Calculated properties

* trigonal Ag₃RbTe₂ (space group P3̄m1, #164): DFT-PBEsol (remark: without LO-TO splitting) highest zone-center phonon frequency 230 cm⁻¹
* 3R-InCuO₂, +0.75% uniaxial strain along [11-20]: MACE-MPA-0 (machine-learned potential) (remark: without LO-TO splitting) highest zone-center phonon frequency 580 cm⁻¹ [experiment: unstrained InCuO2 (3-layer polytype, R-3m): highest zone-centre phonon 678 cm⁻¹ (powder, Raman)]
* cubic Ru₂Ge (space group Fm3̄m, #225): BEEF-vdW (remark: without LO-TO splitting) highest zone-center phonon frequency 262 cm⁻¹
* rutile-type ZrO₂, at 8 GPa: DFT-PBEsol (remark: without LO-TO splitting) highest zone-center phonon frequency 810 cm⁻¹ [experiment: ZrO2 (monoclinic, P21/c) at ambient pressure: highest zone-centre phonon 757 cm⁻¹ (highest Raman-active mode, Raman spectroscopy)]
* Hf3ZrS8 (space group P-3m1): PET-OMat-S+D3(BJ) (machine-learned potential) (remark: without LO-TO splitting) highest zone-center phonon frequency 333 cm⁻¹
* MnFe2Co3 (space group P2/m): MEAM (force field) (remark: without LO-TO splitting) highest zone-center phonon frequency 343 cm⁻¹
* tetragonal PdLaSi (space group I4₁md, #109): DFT-PBEsol (remark: without LO-TO splitting) highest zone-center phonon frequency 324 cm⁻¹
* tetragonal CuCaAsN (space group P4/nmm, #129): DFT-PBEsol (remark: without LO-TO splitting) highest zone-center phonon frequency 779 cm⁻¹
* tetragonal Au₂LaSi₂ (space group I4/mmm, #139): PET-MAD-S 1.6 (machine-learned potential) (remark: without LO-TO splitting) highest zone-center phonon frequency 477 cm⁻¹
* LiAg2Si (space group Fm-3m): DFT (r2SCAN) (remark: without LO-TO splitting) highest zone-center phonon frequency 335 cm⁻¹
* hexagonal TlBaSe₆I (space group P6̄m2, #187): SevenNet-0 (machine-learned potential) (remark: without LO-TO splitting) highest zone-center phonon frequency 290 cm⁻¹
* rhombohedral InB₃N₃P (space group R3m, #160): DFT-PBEsol (remark: without LO-TO splitting) highest zone-center phonon frequency 1225 cm⁻¹